We ran GGA-PBEsol on Cd6SnS3Se4 in Cm (in the Pb6SnS3Se4 lattice) (remark: doubtful) and found that its mean electron mass is 0.36 m_e. We ran PBEsol+SOC on CaCo5 in P6/mmm and found that its density of states within about 0.2 eV of the Fermi level is 1.599 states/eV per atom, its largest spin moment on one atom is 1.702 μB and its largest orbital moment on one atom, in size is 0.124 μB. We ran GW (G0W0 from r²SCAN) on AlNbO4 (aluminum niobate) in P2_12_12 (biaxially strained by +0.5% in the (100) plane) and found that its computed band gap is 3.85 eV. When W3Ta2NbAl2 in Pm is calculated with r²SCAN, the density is 13.53 g/cm³, the mean distance to the nearest neighbour is 2.600 Å, the lattice constant a is 5.037 Å, the lattice constant b is 5.087 Å, the lattice constant c is 5.080 Å and the β of the conventional cell is 90.17 °. When Mg3La2O6 in R3m is calculated with r²SCAN (remark: doubtful: the cell is unstable against strain in DFT), the elastic constant C11 is 127.9 GPa, the elastic constant C12 is 99.07 GPa, the elastic constant C13 is 77.64 GPa, the elastic constant C33 is 184.8 GPa and the elastic constant C44 is 10.94 GPa. When TiVWCo9 in R3m is calculated with r²SCAN, the density of states within about 0.4 eV of the Fermi level is 0.899 states/eV per atom. When TlI-type tin monosulfide (biaxially strained by +1% in the (001) plane) is calculated with r²SCAN, the volume is 25.0 Å³/atom. As measured, unstrained SnS (Pnma) has a volume of 24.54 Å³/atom (diffraction). When dhcp aluminum is calculated with LDA, the density of states within about 0.2 eV of the Fermi level is 0.397 states/eV per atom and the mean Fermi velocity is 13.04 10⁵ m/s. We ran MACE-MPA-0 (machine-learned potential) on MgTa2O6 in P42/mnm (-3% biaxial strain in the (001) plane) and found that its energy relative to the unstrained cell is 22.53 meV/atom and its mean in-plane stress, positive in tension is -10.57 GPa. When monoclinic CaGe2O5 is calculated with HSE06+BSE, the refractive index at 589 nm with excitons is 1.908. We ran GGA-PBEsol on GeO2 (germanium dioxide) in P2_1/c and found that its mean electron mass is 0.41 m_e. When KClF6 in R-3m (biaxially strained by +1.6% in the (11-20) plane) is calculated with PET-MAD-S 1.6 (machine-learned potential), the volume is 15.1 Å³/atom. When ordered Mg2Sn0.5Si0.5O4 in P3m1 (+2% strain along [1-100], no Poisson relaxation) is calculated with GGA-PBEsol, the mean electron mass is 0.41 m_e. We ran HSE on CsMg3ZnPAs2 in Pmm2 (under biaxial strain of -1.5% in the (010) plane, other dimensions fixed) and found that its computed smallest direct gap is 1.618 eV, its hole mass (harmonic mean over directions) is 0.414 m_e and its median energy of the optical transitions is 4.789 eV. We ran SevenNet-0 (machine-learned potential) on AgAuGeO2 in C2/c (remark: doubtful: it relaxed to a cell whose proportions differ from the given one's by over 8%) and found that its energy of formation is -0.52 eV/atom. We ran HISS on a sheet of ordered Hf0.75Ti0.25S2 (under an in-plane biaxial strain of -3%) and found that its ionization energy is 6.97 eV. We ran GGA-PBEsol on ZrPdNiAl in P-6m2 and found that its energy of formation is -0.72 eV/atom. When HgInTeI in P3m1 (biaxially strained by +1.6% in the (0001) plane) is calculated with MACE-MPA-0+D3(BJ) (machine-learned potential), the volume is 37.0 Å³/atom. When Ta2NbMo3 in I4/mmm (biaxially strained by -0.75% in the (001) plane) is calculated with r²SCAN, the density of states within about 0.4 eV of the Fermi level is 0.720 states/eV per atom, the energy relative to the unstrained cell is 2.614 meV/atom and the mean in-plane stress, positive in tension is -3.341 GPa. When BaCaSnBiO6 in F-43m (under 6 GPa) is calculated with HSE, the density of states within about 0.2 eV of the Fermi level is 0.092 states/eV per atom. We ran GGA-PBEsol on CuPd4Se in C2/m and found that its density of states within about 0.2 eV of the Fermi level is 0.618 states/eV per atom, its shear modulus (Hill average) is 36.44 GPa, its Young's modulus (Hill average) is 102.0 GPa, its Poisson's ratio (Hill average) is 0.399, its longitudinal speed of sound in a polycrystal is 4.479 km/s and its transverse speed of sound in a polycrystal is 1.834 km/s. We ran HSE06+BSE on SeO2 (selenium dioxide) in Pmc2_1 (under biaxial strain of +1.5% in the (100) plane, other dimensions fixed) and found that its binding energy of the lowest direct exciton is 1.357 eV, its energy of the lowest bright exciton is 4.175 eV, its onset of strong absorption (10 per μm) is 4.005 eV, its reflectance at 589 nm is 12.64 % and its refractive index at 589 nm is 2.103. As measured, unstrained SeO2 (P42/mbc) has a refractive index of 1.76 (at 589 nm). When NbVTi4Si2C8 in Pm is calculated with r²SCAN+rVV10, the density of states within about 0.4 eV of the Fermi level is 0.323 states/eV per atom. We ran revPBE0 on CsPbBr3 in Cmcm and found that its computed band gap is 4.43 eV.